Simulation summary

Calculations on Cu2CdGeTe4 [I-42m] (-1.2% biaxial strain in the (001) plane) with r2SCAN meta-GGA yield a unit-cell edge length a of 6.109 Å, a c-axis length of 12.17 Å, a density of 6.014 g/cm³, an avg. NN distance rNN of 2.605 Å, a shortest Cu–X distance (X in the first shell) of 2.563 Å and a largest Cu–ligand distance in the first coordination shell of 2.563 Å. Measurements on unstrained Cu2CdGeTe4 (stannite, I-42m) find a density of 6.12 g/cm³ (300 K, X-ray). Measurements on unstrained Cu2CdGeTe4 (tetragonal, I-42m) find a = 6.127 Å (X-ray diffraction).

With HSE06 hybrid DFT, we obtain for barium zincate [P3121, trigonal] (+1% uniaxial deformation along [0001]) a unit-cell edge length a of 5.875 Å, a c-axis length of 6.800 Å, a density of 5.753 g/cm³, an avg. NN distance rNN of 2.113 Å, a shortest Zn–X distance (X in the first shell) of 1.936 Å and a largest Zn–ligand distance in the first coordination shell of 2.034 Å. Experimentally, unstrained BaZnO2 (hexagonal, distorted low-quartz type, P3121) has a = 5.886 Å.

With r2SCAN meta-GGA, we obtain for Nb5MoCo4 [P4/mmm] (-1.5% biaxial strain in the (001) plane) a unit-cell edge length a of 3.148 Å, a c-axis length of 14.44 Å, a density of 9.236 g/cm³, an avg. NN distance rNN of 2.641 Å, a shortest Nb–X distance (X in the first shell) of 2.606 Å and a largest Nb–ligand distance in the first coordination shell of 3.150 Å.

With HSE06 hybrid DFT, we obtain for CaZrSeO6 [P312] (+1.6% biaxial strain in the (11-20) plane) a unit-cell edge length a of 5.247 Å, a c-axis length of 5.038 Å, a density of 4.293 g/cm³, an avg. NN distance rNN of 1.900 Å, a shortest O–X distance (X in the first shell) of 1.792 Å and a largest O–ligand distance in the first coordination shell of 1.804 Å.

With r2SCAN meta-GGA, we obtain for MoRh8 [I4/mmm, tetragonal] (-2% equibiaxial strain in (001)) a unit-cell edge length a of 7.942 Å, a c-axis length of 3.890 Å, a density of 12.44 g/cm³, an avg. NN distance rNN of 2.614 Å, a shortest Mo–X distance (X in the first shell) of 2.626 Å and a largest Mo–ligand distance in the first coordination shell of 2.676 Å.

With DFT (PBEsol), we obtain for In3Au2Sb3P2 [C2/m, monoclinic] a unit-cell edge length a of 13.89 Å, a lattice parameter b of 3.877 Å, a c-axis length of 9.844 Å, a density of 8.527 g/cm³, an avg. NN distance rNN of 2.687 Å and a conventional unit cell angle β of 121.1 °.

Calculations on Mg2Ge3 [C2/m] with DFT (PBEsol) yield a unit-cell edge length a of 4.918 Å, a lattice parameter b of 4.921 Å, a c-axis length of 8.204 Å, a density of 4.668 g/cm³, an avg. NN distance rNN of 2.845 Å and a conventional unit cell angle β of 107.2 °.

Calculations on UNiSb2 [P4/nmm, tetragonal] with DFT (PBEsol) (remark: not the ground state) yield a unit-cell edge length a of 4.298 Å, a c-axis length of 8.911 Å, a density of 10.90 g/cm³ and an avg. NN distance rNN of 2.793 Å. Experiment gives it a = 4.322, c = 9.081 Å.

With r2SCAN meta-GGA, we obtain for Cu2Sn2PBi3 [C2] a unit-cell edge length a of 12.68 Å, a lattice parameter b of 6.547 Å, a c-axis length of 5.867 Å, a density of 7.368 g/cm³, an avg. NN distance rNN of 2.476 Å and a conventional unit cell angle β of 108.9 °.

With r2SCAN meta-GGA, we obtain for V12Mo2SiGe [Fm-3, cubic] a unit-cell edge length a of 9.538 Å, a density of 6.920 g/cm³ and an avg. NN distance rNN of 2.454 Å.

Calculations on Cu5Ge [C2/m] with r2SCAN meta-GGA yield a unit-cell edge length a of 8.081 Å, a lattice parameter b of 3.693 Å, a c-axis length of 5.117 Å, a density of 8.966 g/cm³, an avg. NN distance rNN of 2.517 Å and a conventional unit cell angle β of 108.8 °.

With r2SCAN meta-GGA, we obtain for Au3InSb2 [Cmcm] a unit-cell edge length a of 13.18 Å, a lattice parameter b of 7.598 Å, a c-axis length of 5.587 Å, a density of 11.27 g/cm³, an avg. NN distance rNN of 2.830 Å and a shortest In–X distance (X in the first shell) of 2.880 Å.